Simulation summary

Crystal, Symmetry, Case, Theory, Remark, Calculated band gap [eV], observed
Ca2MnI6, P-31m, -, PBEsol+DMFT, -, 4.09, -
InSbSe2, R-3m, "(11-20) surface, 10.4 Å thick", HSE06 hybrid DFT, -, 0.00, -
chromium diphosphide, C2/m, -, HSE06 hybrid DFT, -, 0.00, -
CaRuSn, P4/nmm, "(100) surface, 6.8 Å thick", HSE06 hybrid DFT, -, 0.00, -
Hf3S4SeTe, Cm, "isolated sheet, 2 layers thick", vdW-DF3-opt2, doubtful: the gap is so narrow that the bands may be crossed or inverted, 0.02, -
BaIn2P2, C2/m, -, GW (G0W0 from HSE06), -, 0.75, -
hieratite (KSF), -, -, PBE0@PBE, -, 10.59, "optical gap = 9.6 eV (powder, 7.3 K, exciton peak in synchrotron VUV luminescence excitation spectrum)"
Co2Ni2InSb, P-6m2, -, HSE06 hybrid DFT, not the ground state, 0.00, -